Calculated properties

Within HSE06 hybrid DFT, CdZn5S5O [P3m1] is found to have a computed band gap of 1.85 eV.

Experiment gives bulk HgTe (F-43m) a band gap of 0 eV (a semimetal, at an unstated temperature). Within DFT (PBEsol), zinc-blende HgTe (110) (9.2 Å slab) is found to have a computed band gap of 0.61 eV.

Within LAK, Al4As2PSb [Cm] is found to have a computed band gap of 1.51 eV.

Within DFT (PBE), the (0001) surface of beta-MoSi2 [P6222] (8.8 Å film) is found to have a computed band gap of 0.00 eV.

Experiment gives NbS2 (P63/mmc) a band gap of 0 eV (a metal, no gap). Within vdW-DF-C09, 2H-NbS2 is found to have a computed band gap of 0.00 eV.

Within HSEsol, Li3Cl2I [I4/mmm] is found to have a computed band gap of 5.55 eV.

Experiment gives bulk CdSnO3 (ilmenite, R-3) a band gap of 3.07 eV. Within PBE0, ilmenite CdSnO3 (11-20) [R-3] (11.0 Å slab) is found to have a computed band gap of 3.30 eV.

Within PBE0@PBE, Na2ZnSnO4 [C2/m] is found to have a computed band gap of 3.98 eV.

Within PBE+D3(BJ), a sheet of Ti2N2ClBr [R3m] (3 layers) (remark: doubtful: the gap is so narrow that the bands may be crossed or inverted) is found to have a computed band gap of 0.02 eV.

Ta3Pb3Se4S2 [P321] was studied in DFT (PBE), where its computed band gap equals 0.00 eV.

Within DFT (PBEsol), Ge (111) (H-capped slab of thickness 6.7 Å) is found to have a computed band gap of 0.51 eV.

A free-standing 2D crystal of GeS was studied in r2SCAN meta-GGA, where its computed band gap equals 1.60 eV.

Experiment gives WMoS4 (alloy, P63/mmc) a band gap of 1.4 eV (photoluminescence at ambient conditions). WMoS4 [P-6m2] was studied in HSE06 hybrid DFT, where its computed band gap equals 1.34 eV.

Within HSE06@PBE, PbHfS3 (010) [Pnma] (5.7 Å slab) is found to have a computed band gap of 2.73 eV.

Experimentally, bulk In (I4/mmm) has a band gap of 0 eV (a metal, no gap). In (001) [I4/mmm] (11.4 Å slab) was studied in DFT (PBEsol), where its computed band gap equals 0.00 eV.

In2GaAs3 (11-20) [P3m1] (4.3 Å slab) was studied in DFT-LDA, where its computed band gap equals 1.47 eV.